First-principles data

rhombohedral CaZn₃O₄ (calcium zinc oxide) (space group R3̄m) / PBEsol / volume: 10.6 Å³/atom
tetragonal Cs₂HfCl₄Br₂ (space group I4/mmm) / SevenNet-l3i5 (machine-learned potential) / volume: 36.3 Å³/atom
hexagonal Pd₃Ir₃GeSi₂ (space group P6̄) / BEEF-vdW / volume: 14.9 Å³/atom
monoclinic Zn₂SnTeSe₃ (space group Cm) / r²SCAN / volume: 27.3 Å³/atom
trigonal InGa₅Sb₆ (indium gallium antimonide) (space group P3m1) / PBEsol / volume: 29.6 Å³/atom
MgMn6Se5Te2 (space group R3m) / PBEsol (remark: not the ground state) / volume: 26.4 Å³/atom
In3GaP4 (space group Amm2) / SevenNet-l3i5 (machine-learned potential) / volume: 26.5 Å³/atom
monoclinic BaPbZnO₂Br₂ (space group Cm) / r²SCAN / volume: 23.4 Å³/atom
ZrTi3C2 (space group Pm) / LDA / volume: 13.5 Å³/atom
tetragonal MgAlGaSnAs₄ (space group I4̄) / HSE06 / volume: 25.2 Å³/atom
rhombohedral Hf₂GaN (hafnium gallium nitride) (space group R3m) / HISS+SOC / volume: 15.3 Å³/atom
BaZn2Sn (space group R-3m) / HSE06 / volume: 27.8 Å³/atom
orthorhombic ScCoFeGe₂ (scandium cobalt iron germanide) (space group F222) / HSE06 (remark: doubtful: a missing or small moment may come from starting with too little spin, or none) / volume: 14.6 Å³/atom
trigonal GaB₂NSb₂ (space group P3m1) / PBEsol+D4+SOC / volume: 15.7 Å³/atom
tetragonal GaGe₂Sb (space group I4̄2d), at 6 GPa / MACE-MPA-0 (machine-learned potential) / volume: 24.3 Å³/atom
GeI2 (space group R-3m) / r²SCAN+rVV10 / volume: 35.8 Å³/atom; vs experimental value: GeI2 (P-6m2): volume 32.94 Å³/atom (diffraction)
rhombohedral Zr₂PdAl₃ intermetallic (space group R3̄m), +3% uniaxial strain along [1-100] / r²SCAN-L / volume: 17.6 Å³/atom
triclinic Zn₃Ga intermetallic (space group P1̄) / HSE06 / volume: 16.1 Å³/atom
L12 CrNi₃ / r²SCAN / volume: 11.0 Å³/atom
La5Cu (space group P4/mmm) / r²SCAN+rVV10+SOC / volume: 31.5 Å³/atom
Ba2ScSbO6 (space group Fm-3m), +1.5% biaxial strain in the (001) plane / r²SCAN / volume: 14.2 Å³/atom
monoclinic Hg₆S₅Se (space group C2/m) / r²SCAN / volume: 21.5 Å³/atom
orthorhombic CoPd₅ intermetallic (space group Cmmm) / PBEsol / volume: 14.0 Å³/atom
hexagonal Na₂Ag₂SeTe (space group P6̄m2) / PBEsol / volume: 23.7 Å³/atom